V₂W₂CN₃ (Pmm2, No. 25) ((001) in-plane biaxial strain of -1%) was studied in optB88-vdW, where its average DOS within approximately ±0.2 eV of the Fermi level equals 0.305 states/eV per atom, its energy difference ΔE with respect to the unstrained lattice equals 5.011 meV per atom and its direction-averaged in-plane stress σ_ip (positive for tension) equals -8.227 GPa.
Within GGA-PBEsol, MgTe (Fm-3m) is found to have a volume per atom of 25.7 Å³/atom. In the lab, MgTe (P63mc) shows a volume of 32.42 Å³/atom (diffraction).
CrMoO₆ (P4mm, No. 99) was studied in PET-OMAD-S (machine-learned potential) (remark: without LO-TO splitting), where its top zone-centre optical mode equals 1047 cm^-1.
InGa₅Sc₂N₈ (P-42m, No. 111) was studied in MACE-MPA-0 (machine-learned potential), where its enthalpy of formation equals -0.66 eV per atom.